First-principles data

## Ir2PtNi (P4/mmm)
RPA@r2SCAN results
formation energy from the elements: 0.07 eV/atom

## BiGaO3 (P4mm)
vdW-DF results
directional harmonic mean hole mass ⟨1/mh*⟩⁻¹: 0.727 m_0

## Pt5CuP (P4/mmm), (001) plane strained biaxially by +1.5%
r2SCAN meta-GGA results
electronic density of states near the Fermi level (within about 0.2 eV): 0.777 states/eV per atom
E_strained − E_unstrained: 6.728 meV atom⁻¹
⟨σ∥⟩ (tension positive): 4.591 GPa

## Rb2TlCl5 (I4mm)
DFT-LDA results
lowest Γ-point phonon frequency excluding acoustic modes (imaginary reported as negative): 11.89 1/cm

## Ca2Pt2GaSn3 (Cm)
DFT (PBEsol) results
volume: 21.4 Å³/atom

## delafossite PdCoO2 (R-3m), strained +2.4% in shear between [1-100] and [0001]
DFT (PBEsol) results
theoretical band gap: 0.00 eV
experimental value: unstrained PdCoO2 (delafossite, R-3m): band gap 0 eV (metallic, no gap)

## ordered ScSb0.5As0.5 (R-3m)
rev-vdW-DF2 results
theoretical band gap: 0.00 eV

## SrIrRhO6 (P-31m)
optB88-vdW results
net magnetic moment μ: 0.08 μ_B/atom

## ordered In0.6Ga0.4As (C2), (100) plane strained biaxially by -1.2%
PET-OMat-S (machine-learned potential) results
volume: 26.8 Å³/atom

## BSe (P-3m1)
HSE06+D3(BJ) results
theoretical direct band gap: 4.010 eV
optical transition energy (median): 7.242 eV

## BiSe2 (P-1), at 2 GPa
GAM results
effective mass of electrons: 0.12 m_0

## PdNb2Se6, sheet
DFT-LDA results
E_vac − EF: 5.51 eV

## Hg3ZnSTe3 (R3m)
r2SCAN meta-GGA results
volume: 31.1 Å³/atom

## Ru2CoPt4Cu (P4/mmm), (001) plane strained biaxially by -0.5%
rVV10 results
E_strained − E_unstrained: 0.660 meV atom⁻¹
⟨σ∥⟩ (tension positive): -1.572 GPa

## Co2Al3Ni3 (Pm)
r2SCAN meta-GGA results
net magnetic moment μ: 0.37 μ_B/atom

## double perovskite Ba2MnWO6
AM05 results
remark: not the ground state; doubtful: the gap is so narrow that the bands may be crossed or inverted
theoretical band gap: 0.14 eV

## YPdAs2 (P4/nmm)
DFT (PBEsol) results
volume: 18.9 Å³/atom

## TaAg5 (P-62m)
EAM (force field) results
volume: 17.4 Å³/atom

## Ta2N (P-31m), +2.4% uniaxial strain along [1-100], other dimensions held
optPBE-vdW results
electronic density of states near the Fermi level (within about 0.2 eV): 0.376 states/eV per atom
E_strained − E_unstrained: 10.31 meV atom⁻¹
uniaxial stress (+ tensile, − compressive): 10.12 GPa

## Bi2WO6 (C2/m)
HSE06 hybrid DFT results
theoretical band gap: 3.00 eV

## K2NbBr2I4 (I4/mmm)
HSE06 hybrid DFT results
remark: doubtful: a missing or small moment may come from starting with too little spin, or none
electronic density of states near the Fermi level (within about 0.2 eV): 0.454 states/eV per atom

## Ni9AuSb2 (P4/mmm)
SevenNet-l3i5 (machine-learned potential) results
K0: 172 GPa

## InB2N3 (P63/m)
rVV10 results
volume: 11.5 Å³/atom

## RuNi3Ag3Al (R3m)
SevenNet-0 (machine-learned potential) results
remark: without LO-TO splitting
highest Γ-point phonon frequency: 248 1/cm